Calculated properties

Y3Pd2 (P4/mbm), neutral Y interstitial (Y_i), 30-atom simulation cell, Pd-rich chemical potentials / PET-OMat-S (machine-learned potential) (remark: doubtful: a label or description may not fit the structure that was computed) / defect formation energy 3.47 eV
YMoN3 (C2/c), Ta incorporated on the Mo sublattice (TaMo), 1/8 substitution / r2SCAN+rVV10 / computed widest gap near the Fermi level 1.847 eV / computed gap between filled and empty levels 0.400 eV
VNi12Ga3 (P4/mmm), Zn incorporated on the Ni sublattice (Zn_Ni) (site 2 of 5), dopant: Zn, 8.33% / PBEsol (remark: doubtful) / density of states within about 0.4 eV of the Fermi level 0.634 states/eV per atom / net spin moment of the cell 0.000 μB / largest spin moment on one atom 0.000 μB
CaAgZnSi2 (I-4m2), neutral missing Ag atom (VAg), 25-atom host supercell, chemical potentials taken from the elemental phases / PET-OMat-S (machine-learned potential) / defect formation energy 0.81 eV
FeCo2Pt3Ni2(110) (P4mm), film thickness 7.6 Å / PBEsol / density of states within about 0.2 eV of the Fermi level 1.304 states/eV per atom / spin polarisation near the Fermi level -55.96 % / largest spin moment on one atom 3.016 μB
Ti3Ir2Pd (P4/mmm), neutral antisite Ti on the Pd sublattice (TiPd), simulation box of 24 atoms / r2SCAN / mean outward shift of the defect site's first shell of neighbours 0.012 Å / largest shift of a host atom 0.137 Å
Fe2Co2Al7 (C2/m) / MVS / density of states within about 0.4 eV of the Fermi level 0.423 states/eV per atom / spin polarisation near the Fermi level -44.82 % / largest spin moment on one atom 2.219 μB
LaNi6Si4 (P-6m2), Bi incorporated on the Si sublattice (BiSi) (9-fold site), 1/12 substitution / TM (remark: doubtful: it includes the strain energy of another functional's geometry) / substitution energy 2.76 eV
Si5C3Sn2 (Cm) / MACE-MPA-0 (machine-learned potential) / energy of formation 0.31 eV/atom
In5Te6 (C2/m), neutral Te vacancy (site 2 of 2), 33-atom cell / TASK / density of states within about 0.4 eV of the Fermi level 0.251 states/eV per atom
HgZn4S2Te3 (Cm) / HSE06 / computed widest gap near the Fermi level 1.257 eV / computed gap between filled and empty levels 1.257 eV
Ti2Co7 (Fmmm) / r2SCAN (remark: doubtful) / bulk modulus 178 GPa
Mo3WO12 (Cm) / r2SCAN+rVV10 / energy of formation -2.15 eV/atom
BaSbH (P1) / PBEsol / lattice constant a 5.367 Å / lattice constant b 5.459 Å / lattice constant c 6.473 Å / density 5.229 g/cm³ / mean distance to the nearest neighbour 2.139 Å / mean distance from Ba to its 2 nearest neighbours 2.813 Å
ICl (Cmcm) / r2SCAN+D3(BJ) / lattice constant a 6.840 Å / lattice constant b 4.904 Å / lattice constant c 8.274 Å
Y3Se2(10-11) (R-3c), film thickness 14.2 Å / PBEsol / density of states within about 0.2 eV of the Fermi level 0.784 states/eV per atom
RhPdAgIn (F-43m), Li incorporated on the Pd sublattice (LiPd), 1/8 substitution / r2SCAN / lattice constant a 6.384 Å / mean distance from the doped site to its 8 nearest neighbours 2.751 Å / change in volume per atom -0.116 %
Sr2TeBr2 (R-3m), neutral H interstitial, 35-atom cell / ωB97X (remark: doubtful) / computed widest gap near the Fermi level 6.240 eV
ceria (CeO2) (Fm-3m), (111) surface plane, film thickness 9.3 Å / PBEsol / ionization energy 6.31 eV; vs experimental value: CeO2 (Fm-3m): ionisation energy = 7.7 eV (film, (111) face, photoelectron spectroscopy)
CdHg4SSe4 (Imm2), (010) surface, 4.3 Å film / PET-OMat-S (machine-learned potential) / surface energy 0.11 J/m2
NbCrN (P4/nmm), In substituting for Cr, 1 in 8 / HSE06 / substitution energy 1.97 eV
TaMo3S6Se2 (P-6m2), As incorporated on the S sublattice (AsS) (site 3 of 3), 1/18 substitution / LDA (remark: doubtful: it includes the strain energy of another functional's geometry) / substitution energy 1.91 eV
Zr2IBr5 (Amm2), S substituting for I, 1 in 4 / LDA / computed gap between filled and empty levels 0.000 eV
WCo4Al (P-3m1) / MACE-MPA-0 (machine-learned potential) / volume 11.9 Å³/atom
Mg3Ag3Zn2(010) (Immm), film thickness 11.2 Å / HSE06 (remark: doubtful: it includes the strain energy of another functional's geometry) / surface energy 0.82 J/m2
Ga2GeSe (I-42d) / AM05 / energy of formation -0.27 eV/atom
HfTi3Co2Au2 (Cm) / r2SCAN / mean distance from Hf to its 6 nearest neighbours 2.689 Å / mean distance from Ti to its 6 nearest neighbours 2.670 Å
Ca4MgGa3 (P4/mmm), Ge substituting for Ga (site 1 of 3), 1 in 12 / r2SCAN+SOC / density of states within about 0.4 eV of the Fermi level 0.429 states/eV per atom
AuZnGe (F-43m) / r2SCAN+rVV10 / density of states within about 0.4 eV of the Fermi level 0.262 states/eV per atom
HfTiC2 (Pmmn) / BLYP / density of states within about 0.2 eV of the Fermi level 0.144 states/eV per atom
Mg2NiSi(11-20) (P6_3/mmc), film thickness 4.1 Å / PET-OMat-S (machine-learned potential) / surface energy 1.02 J/m2
Np2Ni2In(100) (P4/mbm), film thickness 10.5 Å / PBEsol (remark: not the ground state) / net moment 1.52 μB/atom